Simulation summary

According to r2SCAN, In₂Ag₃Cu (P2/m, No. 10) has a density ρ of 9.523 g cm⁻³, an avg. NN distance rNN of 2.827 Å, a unit-cell parameter a of 4.290 Å, a lattice parameter b of 3.972 Å, a lattice parameter c of 6.664 Å and a conventional unit-cell parameter β of 108.7 deg.

According to HSE06, MgSr₂BaSi₂O₈ (P3̄m1, No. 164) has a volume of 13.1 Å³/atom.

According to r2SCAN-L, Ni₄PtNb (F4̄3m, No. 216) has a volume of 12.4 Å³/atom.

At the PBEsol level, LiPbBr3 (P21/m) shows an electron effective mass of 0.54 mₑ.

According to PBEsol+D3, Zn₃BeTeS₃ (Cm, No. 8) has a reciprocal of the direction-averaged inverse hole effective mass of 0.346 mₑ.

According to PET-OMAD-S (machine-learned potential), BiAuKCs (Ama2, No. 40) has a formation energy per atom of -0.39 eV per atom.

At the LDA level, ReTa (Pm3̄m, No. 221) shows a formation energy per atom of -0.40 eV per atom.

At the BLYP level, K2InH5 (P4/mmm) shows a mean high-frequency relative permittivity of 3.233 and a directionally averaged long-wavelength refractive index of 1.798.

At the MS1 level, In₂RhMg₆ (P6̄2m, No. 189) shows a volume of 20.7 Å³/atom.

At the r2SCAN level, ThSrCl₆ (R3̄, No. 148) (+1.5% [112̄0]/[0001] shear strain) shows an avg. NN distance rNN of 2.721 Å, a min. Cl–1NN distance of 2.695 Å and a largest Cl–ligand distance in the first coordination shell of 2.918 Å.

At the r2SCAN level, ZrNbCr4 (F-43m) shows a density ρ of 7.566 g cm⁻³, an avg. NN distance rNN of 2.617 Å, a unit-cell parameter a of 7.008 Å and a ⟨dNN⟩ (Zr site, 16-fold coordination) of 2.938 Å.

At the PBE0-1/3 level, HP3-silicon disulfide (under biaxial strain of -0.8% in the (001) plane) shows a theoretical band gap of 5.50 eV.

At the PET-OMat-S (machine-learned potential) level, CaHfPt2 (P4/mmm) shows a modulus of rigidity (Hill average) of 37.59 GPa, an aggregate Young's modulus Y (VRH) of 100.2 GPa, an elastic stiffness coefficient c11 of 152.5 GPa, an elastic stiffness coefficient c12 of 94.69 GPa, an elastic stiffness coefficient c13 of 66.84 GPa and an elastic stiffness coefficient c33 of 142.5 GPa.

At the r2SCAN level, ordered CsK₀.₅Rb₀.₅AuP (Pm, No. 6) (remark: doubtful) shows a mean high-frequency relative permittivity of 6.107 and a directionally averaged long-wavelength refractive index of 2.471.

According to optPBE-vdW, CaPb2SnTe4 (P2/m) (+2.4% uniaxial strain along [001]) has a volume of 35.1 Å³/atom.

At the RPA@r2SCAN level, InZnSc₂ (Fm3̄m, No. 225) shows a formation energy per atom of -0.41 eV per atom.

According to PBEsol, Sn₂ZrCaO₇ (C2, No. 5) has an ε(0) of 12.2.

At the WC level, BiSbV₂O₈ (P2, No. 3) (under biaxial strain of +3% in the (100) plane) shows a theoretical minimum vertical band gap of 2.402 eV.

At the PET-OMAD-S+D3(BJ) (machine-learned potential) level, NOClF₄ (I4cm, No. 108) (at p = 3 GPa) (remark: without LO-TO splitting) shows a highest-frequency Γ mode without LO–TO splitting of 2229 1/cm.

At the RS-DDH level, AgGaP2Se5S (P1) shows a theoretical band gap of 1.54 eV.

At the optPBE-vdW level, ordered Cs₀.₅K₀.₅NbO₃ (R3m, No. 160) shows a volume of 14.5 Å³/atom.

According to HSE06, IrAuS₂ (R3̄m, No. 166) has a theoretical minimum vertical band gap of 2.586 eV.

According to vdW-DF3-opt1, AlIrHfCa (F4̄3m, No. 216) has a lowest zone-center optical phonon frequency (negative if imaginary) of 126.8 1/cm.

At the PBEsol level, Bi₂Sr₂O₇ (Imma, No. 74) (uniaxial strain ε = -1.6% along [001]) shows a theoretical band gap of 0.36 eV.

At the SevenNet-l3i5 (machine-learned potential) level, magnesium metaborate (Cccm, No. 66) (remark: without LO-TO splitting) shows a highest-frequency Γ mode without LO–TO splitting of 1163 1/cm.

At the r2SCAN+D3(BJ)-ATM level, ordered SbSeBr₀.₇₅Cl₀.₂₅ (Cm, No. 8) shows an electron effective mass of 0.34 mₑ.

Experimentally, unstrained RhV (P4/mmm) has a volume of 13.58 Å³/atom (diffraction). According to LDA, RhV (Cmmm, No. 65) (uniaxial strain ε = +1.6% along [001]) has a volume of 13.0 Å³/atom.

As measured, InAu (phase not stated) has a band gap of 0 eV (a metal, no gap). According to PBEsol, InAu (I4₁/amd, No. 141) has a theoretical band gap of 0.00 eV.

According to WC, Zr₃MgC (Pm3̄m, No. 221) has an electronic DOS in a window of about ±0.2 eV centered on the Fermi energy of 0.553 states/eV per atom.

Experimentally, unstrained La2O3 (Ia-3) has a volume of 18.62 Å³/atom (diffraction). According to WC, A-lanthana (uniaxial strain ε = -1.5% along [11̄00]) has a volume of 16.1 Å³/atom.

In the lab, SrV2O6 (Pnma) shows a volume of 12.49 Å³/atom (diffraction). According to rev-vdW-DF2, strontium metavanadate (C2/m, No. 12) has a volume of 13.2 Å³/atom.

At the r2SCAN level, ordered Ta₁.₅Nb₂.₅Au (Amm2, No. 38) shows a volume of 17.8 Å³/atom.